Computed values

Within PBEsol, N8Si3Zr3 [R3, No. 146] (-4.5% isotropic strain within the (0001) plane) is found to have a unit-cell parameter a of 8.773 angstrom, a lattice constant c of 6.892 angstrom, a density of 5.097 g/cc, a mean nearest-neighbor separation of 1.797 angstrom, a shortest Zr–neighbor distance in the first coordination shell of 1.977 angstrom and a maximum first-shell bond length around zirconium of 2.269 angstrom. CaFe2Ge2O8 [P-3, No. 147] was studied in PBE+U, where its unit-cell parameter a equals 5.424 angstrom and its lattice constant c equals 7.703 angstrom. AgCuHgI4 [P222, No. 16] was studied in PBE, where its unit-cell parameter a equals 6.276 angstrom, its lattice constant b equals 6.421 angstrom, its lattice constant c equals 6.537 angstrom, its density equals 5.545 g/cc, its mean nearest-neighbor separation equals 2.703 angstrom and its shortest Cu–neighbor distance in the first coordination shell equals 2.635 angstrom. Within r2SCAN, CHf4N2 [Cmme, No. 67] (at 10 GPa) is found to have a unit-cell parameter a of 6.340 angstrom, a lattice constant b of 9.019 angstrom, a lattice constant c of 6.338 angstrom, a density of 13.82 g/cc, a mean nearest-neighbor separation of 2.210 angstrom and a shortest Hf–neighbor distance in the first coordination shell of 2.168 angstrom. NaLaZr2O6 [I-42m] (at 4 GPa) was studied in PBEsol, where its unit-cell parameter a equals 5.617 angstrom, its lattice constant c equals 8.281 angstrom, its density equals 5.597 g/cc, its mean nearest-neighbor separation equals 2.158 angstrom and its average distance from the Zr site to its 6 nearest neighbors equals 2.070 angstrom. hexagonal close-packed lutetium (at 4 GPa) was studied in PBEsol, where its unit-cell parameter a equals 3.368 angstrom, its lattice constant c equals 5.241 angstrom, its density equals 11.28 g/cc, its mean nearest-neighbor separation equals 3.263 angstrom, its shortest Lu–neighbor distance in the first coordination shell equals 3.263 angstrom and its maximum first-shell bond length around lutetium equals 3.368 angstrom. In the lab, Lu (hcp, P63/mmc) at ambient pressure shows a = 3.5, c = 5.55 Å (298 K). In the lab, Lu (hexagonal, P63/mmc) at ambient pressure shows a density of 9.84 g/cm³ (298 K). A free-standing 2D crystal of MoReSe4 was studied in LDA, where its unit-cell parameter a equals 3.163 angstrom, its lattice constant b equals 5.616 angstrom, its mean nearest-neighbor separation equals 2.484 angstrom, its thickness between the outermost atoms equals 3.567 angstrom, its shortest Se–neighbor distance in the first coordination shell equals 2.465 angstrom and its maximum first-shell bond length around selenium equals 2.556 angstrom. Within PBEsol, Pb2SSe [P4/mmm, No. 123] is found to have a unit-cell parameter a of 4.245 angstrom, a lattice constant c of 5.999 angstrom, a density of 8.071 g/cc and a mean nearest-neighbor separation of 2.999 angstrom. Within PBEsol, Ge3Si5Ti8 [Pm, No. 6] (+1% isotropic strain within the (001) plane) is found to have a unit-cell parameter a of 8.469 angstrom, a lattice constant b of 3.644 angstrom, a lattice constant c of 8.628 angstrom, a density of 5.193 g/cc, a mean nearest-neighbor separation of 2.615 angstrom and a shortest Si–neighbor distance in the first coordination shell of 2.591 angstrom. Within PBEsol, GaInSeTe [Ima2, No. 46] (-1% isotropic strain within the (001) plane) is found to have a unit-cell parameter a of 6.388 angstrom, a lattice constant b of 8.055 angstrom, a lattice constant c of 8.176 angstrom, a density of 6.175 g/cc, a mean nearest-neighbor separation of 2.680 angstrom and a shortest Ga–neighbor distance in the first coordination shell of 2.438 angstrom. Within PBE, CoNi2RuSi8 [P2/m, No. 10] (+2.4% isotropic strain within the (001) plane) is found to have a unit-cell parameter a of 6.914 angstrom, a lattice constant b of 3.920 angstrom, a lattice constant c of 6.672 angstrom, a density of 4.945 g/cc, a mean nearest-neighbor separation of 2.356 angstrom and a shortest Ni–neighbor distance in the first coordination shell of 2.363 angstrom. Within PBEsol, NbO6RuSr2 [C2/m, No. 12] (-1.6% isotropic strain within the (001) plane) is found to have a unit-cell parameter a of 9.526 angstrom, a lattice constant b of 5.490 angstrom, a lattice constant c of 5.659 angstrom, a density of 6.347 g/cc, a mean nearest-neighbor separation of 2.091 angstrom and a shortest Sr–neighbor distance in the first coordination shell of 2.570 angstrom. Within LDA, In2PSb [Cm, No. 8] is found to have a unit-cell parameter a of 6.195 angstrom, a lattice constant b of 5.528 angstrom, a lattice constant c of 6.179 angstrom, a density of 6.880 g/cc, a mean nearest-neighbor separation of 2.672 angstrom and an interaxial angle β in the conventional cell of 119.3 °. chalcopyrite AGS was studied in PBEsol, where its unit-cell parameter a equals 5.652 angstrom, its lattice constant c equals 10.50 angstrom, its density equals 4.788 g/cc, its mean nearest-neighbor separation equals 2.342 angstrom, its shortest Ag–neighbor distance in the first coordination shell equals 2.501 angstrom and its maximum first-shell bond length around silver equals 2.501 angstrom. In the lab, it shows a = 5.743, c = 10.26 Å (diffraction) and a density of 4.72 g/cm³ (chalcopyrite, X-ray). AgPt2Zn [P4/mmm, No. 123] (-1% isotropic strain within the (001) plane) was studied in PBEsol, where its unit-cell parameter a equals 3.915 angstrom, its lattice constant c equals 3.873 angstrom, its density equals 15.76 g/cc, its mean nearest-neighbor separation equals 2.754 angstrom, its shortest Ag–neighbor distance in the first coordination shell equals 2.754 angstrom and its maximum first-shell bond length around silver equals 2.768 angstrom. GeSi2C2 [R3m] (+0.8% biaxial strain in the (0001) plane) was studied in PBEsol, where its unit-cell parameter a equals 3.232 angstrom, its lattice constant c equals 41.51 angstrom, its density equals 4.054 g/cc, its mean nearest-neighbor separation equals 1.964 angstrom, its shortest Si–neighbor distance in the first coordination shell equals 1.877 angstrom and its maximum first-shell bond length around silicon equals 2.357 angstrom. MoSi4Zr [P2, No. 3] (+0.8% isotropic strain within the (010) plane) was studied in r2SCAN, where its unit-cell parameter a equals 4.855 angstrom, its lattice constant b equals 6.604 angstrom, its lattice constant c equals 8.448 angstrom, its density equals 5.510 g/cc, its mean nearest-neighbor separation equals 2.565 angstrom and its shortest Zr–neighbor distance in the first coordination shell equals 2.637 angstrom. Within PBEsol, purple plague (AuAl2) [Fm-3m] (at 6 GPa) is found to have a unit-cell parameter a of 5.909 angstrom, a density of 8.080 g/cc, a mean nearest-neighbor separation of 2.559 angstrom, a shortest Au–neighbor distance in the first coordination shell of 2.559 angstrom, a maximum first-shell bond length around gold of 2.559 angstrom and a relative volume change of -4.564 %. In experiments on AuAl2 (fluorite type, Fm-3m) at ambient pressure, a = 6.01 Å. In experiments on AuAl2 (fcc, Fm-3m) at ambient pressure, the density is 7.71 g/cm³ (X-ray density from lattice constant). Within r2SCAN, A15 IrTi3 is found to have a unit-cell parameter a of 5.000 angstrom, a density of 8.924 g/cc, a mean nearest-neighbor separation of 2.574 angstrom, a shortest Ti–neighbor distance in the first coordination shell of 2.500 angstrom and a maximum first-shell bond length around titanium of 3.062 angstrom. Experiment gives it a = 5.009 Å (A15). InGaN2 [Cm] was studied in PBEsol, where its unit-cell parameter a equals 12.37 angstrom, its lattice constant b equals 3.344 angstrom, its lattice constant c equals 8.011 angstrom, its density equals 6.619 g/cc, its mean nearest-neighbor separation equals 2.010 angstrom and its interaxial angle β in the conventional cell equals 105.1 °. Within PBEsol, CdHgTe2 [Cm, No. 8] is found to have a unit-cell parameter a of 23.84 angstrom, a lattice constant b of 4.608 angstrom, a lattice constant c of 7.954 angstrom, a density of 6.867 g/cc, a mean nearest-neighbor separation of 2.812 angstrom and an interaxial angle β in the conventional cell of 109.3 °. Within r2SCAN, Ba3O9Ti2Zr [P4mm, No. 99] (+0.5% [001] uniaxial strain) is found to have a unit-cell parameter a of 4.075 angstrom, a lattice constant c of 12.25 angstrom, a density of 6.063 g/cc, a mean nearest-neighbor separation of 2.158 angstrom, a shortest O–neighbor distance in the first coordination shell of 1.876 angstrom and a maximum first-shell bond length around oxygen of 2.089 angstrom. CdMgO8Si2Zn2 [C2, No. 5] (-1% isotropic strain within the (010) plane) was studied in r2SCAN, where its unit-cell parameter a equals 9.553 angstrom, its lattice constant b equals 7.145 angstrom, its lattice constant c equals 6.516 angstrom, its density equals 4.477 g/cc, its mean nearest-neighbor separation equals 1.741 angstrom and its shortest Cd–neighbor distance in the first coordination shell equals 2.132 angstrom. Within PBEsol, Li2NdSm [Fm-3m, No. 225] is found to have a unit-cell parameter a of 7.654 angstrom, a density of 4.570 g/cc and a mean nearest-neighbor separation of 3.314 angstrom.